Calculated properties

Calculations on GaSiGe2 (P2) with LDA (remark: doubtful) yield a density of states within about 0.4 eV of the Fermi energy of 0.337 states/eV per atom. Calculations on MnVNP (Cc) (-0.8% (001) biaxial strain) with PBEsol (remark: doubtful: the average over energy may be far from the value at the Fermi level itself, and can even change the other way) yield a density of states within about 0.4 eV of the Fermi energy of 0.767 states/eV per atom. With WC, we obtain for OsC2 (Pmmn) (fixed OsB2 cell) a density of states within about 0.4 eV of the Fermi energy of 0.327 states/eV per atom. With PBE+D3(BJ), we obtain for HgAgBrI (P3m1) (3 GPa) (remark: doubtful) a density of states within about 0.4 eV of the Fermi energy of 0.510 states/eV per atom. Calculations on ordered Ta0.25Nb0.75O2 (C2/m) (15 GPa) with PBE yield a density of states within about 0.4 eV of the Fermi energy of 0.404 states/eV per atom. With PBEsol, we obtain for MoCr3O8 (Cmmm) (at 6 GPa) a density of states within about 0.4 eV of the Fermi energy of 0.366 states/eV per atom, a spin polarization near the Fermi level of 73.06 % and a maximum spin magnetic moment on a single atom of 2.479 μ_B. Calculations on ordered Ta0.5Nb0.5C (R-3m) with LDA yield a density of states within about 0.4 eV of the Fermi energy of 0.331 states/eV per atom and a total-energy difference E − E(ordered P4/mmm) of -0.987 meV atom⁻¹. With PBEsol, we obtain for MgSn2O3 (Cmc21) (fixed MgZn2O3 cell) a density of states within about 0.4 eV of the Fermi energy of 0.242 states/eV per atom. With SCAN, we obtain for W3MoGe2Si6 (C2/m) (-3% biaxial strain in the (100) plane, other dimensions held) a density of states within about 0.4 eV of the Fermi energy of 0.114 states/eV per atom. With r²SCAN, we obtain for Ti3V2Si3 (P63/mcm) (-3% (10-10) biaxial strain) a density of states within about 0.4 eV of the Fermi energy of 0.586 states/eV per atom, an E_strain of 29.64 meV atom⁻¹ and an average in-plane normal stress (+ tensile, − compressive) of -11.62 GPa. Calculations on LaCeRu2Sn2 (P-6m2) with PBEsol yield a density of states within about 0.4 eV of the Fermi energy of 1.166 states/eV per atom. With PBE, we obtain for infinite-layer SrFeO2 (↑↓↑↓ spin stacking of (100) planes) a density of states within about 0.4 eV of the Fermi energy of 0.514 states/eV per atom, a maximum spin magnetic moment on a single atom of 2.916 μ_B and a ΔE relative to the FM-initialized calculation of 74.67 meV per Fe atom. In the lab, SrFeO2 (P4/mmm) shows an ordered moment of 3.6 μB (for Fe, at 10 K, by neutron diffraction, on a powder). With LDA, we obtain for Ti2TaMoAl12 (P4/mmm) a density of states within about 0.4 eV of the Fermi energy of 0.356 states/eV per atom. With r2SCAN+rVV10, we obtain for Mg3ScAg4 (P4/mmm) (ordering with P4/mmm symmetry, 33% of pairs unlike) a density of states within about 0.4 eV of the Fermi energy of 0.399 states/eV per atom. With PBE, we obtain for Pb2SnSe3 (Pmmm) (1.5 GPa) a density of states within about 0.4 eV of the Fermi energy of 0.385 states/eV per atom. With PBEsol, we obtain for Sn2SiGeSe8 (P-1) a density of states within about 0.4 eV of the Fermi energy of 0.250 states/eV per atom. Calculations on FeNi2O4 (Fd-3m) with PBEsol (remark: doubtful) yield a density of states within about 0.4 eV of the Fermi energy of 0.815 states/eV per atom. Calculations on CoSi2 (Cmce) with PBEsol yield a density of states within about 0.4 eV of the Fermi energy of 0.292 states/eV per atom. Calculations on Ti3Ta3Al2C4 (P3m1) with PBEsol yield a density of states within about 0.4 eV of the Fermi energy of 0.317 states/eV per atom. With rev-vdW-DF2, we obtain for HfZr2VO8 (P3m1) a density of states within about 0.4 eV of the Fermi energy of 0.171 states/eV per atom, a spin polarization near the Fermi level of 99.21 % and a maximum spin magnetic moment on a single atom of 1.132 μ_B. Calculations on Hf3Al3C5 (P63/mmc) with PBE yield a density of states within about 0.4 eV of the Fermi energy of 0.081 states/eV per atom. Calculations on SrLiSn (P63/mmc) with PBEsol yield a density of states within about 0.4 eV of the Fermi energy of 0.227 states/eV per atom. With PBE, we obtain for CoZnO2 (P3m1) (↑↓↑↓ spin stacking of (10-10) planes) (remark: doubtful) a density of states within about 0.4 eV of the Fermi energy of 0.207 states/eV per atom. Calculations on HfCrSb2 (P-3m1) (biaxially strained by +2% in the (0001) plane, cell otherwise fixed) with PBEsol yield a density of states within about 0.4 eV of the Fermi energy of 0.591 states/eV per atom, a maximum spin magnetic moment on a single atom of 2.840 μ_B, an E_strain of 10.36 meV atom⁻¹ and an average in-plane normal stress (+ tensile, − compressive) of 3.695 GPa.